First-principles data

revPBE+D3 run on YNiAl [P-62m] finished: volume = 17.4 Å³/atom
revPBE run on L21 Co2TiSi finished: volume = 12.1 Å³/atom
optB88-vdW run on DyAs [Fm-3m] finished: volume = 24.4 Å³/atom; vs expt.: volume 24.14 Å³/atom (diffraction)
r2SCAN0 run on distorted rutile MoO2 finished: volume = 10.9 Å³/atom; vs expt.: volume 10.83 Å³/atom (diffraction)
HSE06 hybrid DFT run on monazite SmPO4 finished: volume = 11.9 Å³/atom; vs expt.: volume 11.85 Å³/atom (diffraction)
HSEsol run on RbAuI3 [C2/m] finished: volume = 40.3 Å³/atom; vs expt.: volume 40.85 Å³/atom (295 K, diffraction)
SCAN run on NbMn2 [P6_3/mmc] finished: volume = 14.4 Å³/atom
r2SCAN meta-GGA run on LuAg2 [I4/mmm] finished: volume = 20.1 Å³/atom
optB86b-vdW run on Fe2P [P-62m] finished: volume = 10.9 Å³/atom; vs expt.: volume 11.46 Å³/atom (diffraction)
DFT (PBE) run on Na3Sn2ClF6 [R-3c] finished: volume = 18.5 Å³/atom
r2SCAN0 run on rutile-type NiF2 finished: volume = 10.9 Å³/atom; vs expt.: volume 11.11 Å³/atom (diffraction)
HSEsol run on smithsonite (ZnCO3) finished: volume = 9.1 Å³/atom; vs expt.: volume 9.39 Å³/atom (diffraction)
revPBE run on tetragonal Cd3P2 finished: volume = 25.2 Å³/atom; vs expt.: Cd3P2 (Pn-3m): volume 22.25 Å³/atom (diffraction)
revPBE+D3 run on hexagonal La2O3 [P-3m1] finished: volume = 16.3 Å³/atom; vs expt.: La2O3 (Ia-3): volume 18.62 Å³/atom (diffraction)
HSE06 hybrid DFT run on rock-salt MgS [Fm-3m] finished: volume = 17.6 Å³/atom; vs expt.: volume 17.61 Å³/atom (diffraction)
revPBE+D3 run on Tl2CdSnSe4 [I-42m] finished: volume = 27.1 Å³/atom